Computed values

We ran DFT-PBE on ordered Hf0.5Ti0.5Ge (space group Cmmm) (uniaxially strained by +3% along [010]) and found that its longest Hf bond length in the first coordination shell is 3.179 angstrom and its mean ε_trans is -0.605 %.
We ran PET-OMAD-S (machine-learned potential) on Ti2CuAl (space group P4/mmm) (biaxial ε_∥ = +0.5%, (001) plane) and found that its E(ε) − E(0) is 0.175 meV atom⁻¹ and its average in-plane stress (σ_xx + σ_yy)/2 (tensile > 0) is 0.366 GPa.
When ordered CaHf0.5Zr0.5O3 (space group Fm-3m) is calculated with DFT-HSE06, the computed band gap is 5.1 eV.
When europous carbonate (EuCO3) (space group R3m) (at 6 gigapascals) is calculated with DFT-PBE, the a-axis lattice constant is 5.078 angstrom, the c-axis lattice parameter is 7.993 angstrom, the mass density is 5.915 g/cm3, the average nearest-neighbor distance ⟨d_NN⟩ is 1.539 angstrom, the shortest C–X distance (X in the first shell) is 1.296 angstrom and the longest C bond length in the first coordination shell is 1.296 angstrom.
We ran DFT-PBEsol on Sr2MnS4 (space group I4/mmm) (+3.6% biaxial strain in the (001) plane, other dimensions held) and found that its average nearest-neighbor distance ⟨d_NN⟩ is 2.530 angstrom, its shortest Sr–X distance (X in the first shell) is 2.964 angstrom and its longest Sr bond length in the first coordination shell is 3.339 angstrom.
We ran SevenNet-l3i5 (machine-learned potential) on Na4MnTe2Cl2 (space group I4/mmm) (remark: not the ground state) and found that its C44 is 7.20 GPa.
When Ta2Nb3C5 (space group Immm) (+1.5% uniaxial strain along [100]) is calculated with DFT-r2SCAN, the mean atomic volume is 11 Å^3/atom.
When LaAgPb5 (space group P4/mmm) (biaxial ε_∥ = -0.75%, (001) plane) is calculated with PET-OMAD-S (machine-learned potential), the mean atomic volume is 29 Å^3/atom.
When GeTe (R3m) is measured, the optical gap is 0.8 eV (crystalline, approximate absorption edge, probably Burstein-shifted above the true gap). We ran HSEsol on cubic germanium(II) telluride and found that its computed band gap is 0.4 eV.
Experiment gives Co2Ge (P63/mmc) a = 3.914, c = 5.004 Å (X-ray diffraction) and a density of 8.91 g/cm³ (hexagonal, theoretical). We ran DFT-PBE on hexagonal dicobalt germanide (space group P6_3/mmc) and found that its a-axis lattice constant is 4.000 angstrom, its c-axis lattice parameter is 5.006 angstrom, its mass density is 9.121 g/cm3, its average nearest-neighbor distance ⟨d_NN⟩ is 2.374 angstrom, its shortest Co–X distance (X in the first shell) is 2.309 angstrom and its longest Co bond length in the first coordination shell is 2.627 angstrom.
When ordered Cd0.5Zn0.5S0.5Se0.5 (space group Pmm2) (+2% biaxial strain in (010), no Poisson relaxation) is calculated with DFT-PBE (remark: doubtful), the low-frequency dielectric constant is 12.
We ran optB88-vdW on Ga2BiBr (space group P-6m2) and found that its electronic density of states near the Fermi level (within about 0.2 eV) is 0.257 states/eV per atom.
As measured, unstrained KTa0.5Nb0.5O3 (alloy) has a band gap of 3.6 eV. When ordered KTa0.5Nb0.5O3 (space group R3m) (biaxial ε_∥ = -2.25%, (0001) plane) is calculated with GW (G0W0 from PBE), the computed band gap is 3.4 eV.
We ran PET-OMat-S (machine-learned potential) on Mn2NiAuSb2 (space group R3m) and found that its bulk modulus B is 89 GPa.
We ran SevenNet-0 (machine-learned potential) on Cr5PtNi4 (space group P4/mmm) and found that its G_H is 70.91 GPa, its VRH Young's modulus is 193.9 GPa, its C11 is 389.6 GPa, its C12 is 118.5 GPa, its C13 is 210.1 GPa and its C33 is 345.8 GPa.
When FeBN2 (space group P-6m2) is calculated with TPSS, the computed band gap is 0.0 eV.
We ran DFT-PBEsol on YIn3Ga2N6 (space group P3m1) and found that its m_h* (harmonic average over directions) is 1.217 m0.
When ordered CaZr0.5Ti0.5O3 (space group P4/mmm) is calculated with DFT-PBE, the lowest optical-branch frequency at the BZ center (negative for an imaginary mode) is -206.1 cm^-1.
We ran PET-OMat-S (machine-learned potential) on MnSe (space group P63/mmc) and found that its lowest optical-branch frequency at the BZ center (negative for an imaginary mode) is 128.0 cm^-1.
We ran DFT-PBE on MgAl (space group R-3m) (lattice parameters set to InAl values) and found that its average nearest-neighbor distance ⟨d_NN⟩ is 3.104 angstrom and its mean distance between the magnesium site and the 12 closest atoms is 3.149 angstrom.
When Fe6CoPt (space group P4/mmm) (biaxial ε_∥ = +1.6%, (100) plane) is calculated with DFT-PBEsol, the mean atomic volume is 12 Å^3/atom.
When dicobalt silicide (Co2Si) (space group P6_3/mmc) (at 16 gigapascals) is calculated with PW91, the electronic density of states near the Fermi level (within about 0.2 eV) is 0.772 states/eV per atom.
When Re2N (space group P6_3/mmc) is calculated with RPBE, the electronic density of states near the Fermi level (within about 0.2 eV) is 0.375 states/eV per atom.
We ran DFT-PBE on ordered BaZr0.5Hf0.5O3 (space group P4/mmm) (at 10 gigapascals) and found that its a-axis lattice constant is 4.139 angstrom, its c-axis lattice parameter is 8.279 angstrom, its mass density is 7.498 g/cm3, its average nearest-neighbor distance ⟨d_NN⟩ is 2.236 angstrom and its mean distance between the hafnium site and the 6 closest atoms is 2.065 angstrom.
We ran DFT-PBE on ordered Ge2.5Si0.5C (space group R3m) (biaxial ε_∥ = -2%, (0001) plane) and found that its computed band gap is 0.0 eV.
We ran DFT-r2SCAN on LaAu (space group Cmcm) (biaxial ε_∥ = +1%, (001) plane) and found that its mean atomic volume is 28 Å^3/atom.
We ran PBE+U on LiCu2CoF7 (space group C2/c) and found that its a-axis lattice constant is 11.68 angstrom, its lattice constant b is 7.468 angstrom, its c-axis lattice parameter is 7.079 angstrom and its lattice angle β of the conventional cell is 120.0 deg.
We ran DFT-PBEsol on Mg2SnS3 (space group Immm) and found that its lowest optical-branch frequency at the BZ center (negative for an imaginary mode) is 91.75 cm^-1.
We ran DFT-PBEsol on ordered Ge0.5Si0.5O2 (space group Cmmm) (biaxial ε_∥ = +2%, (100) plane) and found that its longest Si bond length in the first coordination shell is 1.831 angstrom and its out-of-plane strain ε_⊥ for the (100) orientation is -0.692 %.
When HfTaGe2 (space group P4/mmm) is calculated with DFT-r2SCAN, the mass density is 11.19 g/cm3, the average nearest-neighbor distance ⟨d_NN⟩ is 2.649 angstrom, the a-axis lattice constant is 3.759 angstrom, the c-axis lattice parameter is 5.299 angstrom and the mean distance between the germanium site and the 6 closest atoms is 2.655 angstrom.
We ran WC on RhCuAl2 (space group P4/mmm) (+2% biaxial strain in the (001) plane) and found that its electronic density of states near the Fermi level (within about 0.2 eV) is 0.352 states/eV per atom and its average v_F is 6.206 10⁵ m/s.
In experiments on AlN (P63mc), the shear modulus is 131 GPa. In experiments on AlN (hexagonal, P63mc), the Young's modulus is 350 GPa (ceramic). When B1 aluminium nitride is calculated with DFT-PBE, the G_H is 216.1 GPa, the VRH Young's modulus is 504.8 GPa, the C11 is 428.4 GPa, the C12 is 166.3 GPa and the C44 is 302.1 GPa.